DFT results

Crystal, Space group, Case, Functional, Remark, Result, experimental value
Nb2CSi, Pmmn, P = 16 GPa, DFT (PBEsol), -, DOS near EF (about ±0.2 eV) 0.522 states/eV per atom, -
InAlO3, Pm-3m, -, r2SCAN meta-GGA, -, DOS near EF (about ±0.2 eV) 0.189 states/eV per atom, -
Sn2BiTaO6, I4/m, -, SevenNet-0 (machine-learned potential), -, heat of formation -1.65 eV/atom, -
BaSc2SnO6, R32, P = 8 GPa, rigid-ion Morse (force field), -, volume 12.6 Å³/atom, -
CuSbCl4, P2/m, -, DFT-LDA, -, bulk modulus B 40 GPa, -
M'-yttrium orthotantalate, P2/c, uniaxially strained by +1.6% along [100], DFT (PBE), doubtful, electron effective mass m* 1.81 m_0, -
AgCuAl3, Cm, "[100] axis strained by +2.4%, remaining dimensions unchanged", EAM (force field), doubtful: it relaxed to a cell whose proportions differ from the given one's by over 8%, energy relative to the unstrained structure 4.491 meV atom⁻¹; axial stress under uniaxial loading (tensile positive) 3.537 GPa, -
Si3CO8, C2, "+1.5% biaxial strain in (001), no Poisson relaxation", GLLB-SC, -, electron effective mass m* 0.57 m_0, -
CaGa2, I41/amd, -, PET-MAD-S 1.6 (machine-learned potential), -, heat of formation -0.57 eV/atom, "CaGa2 (P63/mmc): formation enthalpy -116 kJ/mol (give or take 0.05, at 298 K, by liquid-gallium solution calorimetry)"
HfZr2SiO8, P-4m2, P = 16 GPa, DFT (PBE), -, cell parameter a 3.433 Å; lattice constant c 10.31 Å; volumetric mass density 7.066 g/cm3; mean distance to the closest neighbouring atom 1.973 Å; mean bond length between the Si site and its 4 nearest neighbours 1.896 Å, -
Hg3SSeTe, P3m1, -, Stillinger-Weber (force field), -, volume 28.7 Å³/atom, -
NbWS3Se, P3m1, (0001) in-plane biaxial strain of -2.4%, PBE+D3(BJ), -, volume 17.8 Å³/atom, -
MnCoB8, P2/m, -, rSCAN, -, DOS near EF (about ±0.2 eV) 0.204 states/eV per atom; near-EF spin polarization 23.26 %; largest local spin magnetic moment μ_spin 0.776 μB, -
HfZrTi2N2, P21, -1.2% biaxial strain in the (010) plane, DFT (PBE), -, DOS near EF (about ±0.4 eV) 0.515 states/eV per atom; energy relative to the unstrained structure 3.568 meV atom⁻¹; average in-plane stress (σxx + σyy)/2 (tensile > 0) -2.850 GPa, -
lead zirconate titanate 50/50, P4/mmm, P = 2.5 GPa, PET-OMat-S (machine-learned potential), -, volume 13.4 Å³/atom, -
Na2ClI, Amm2, -, HSE06@PBE, -, calculated lowest direct band-gap energy E_dir 4.190 eV, -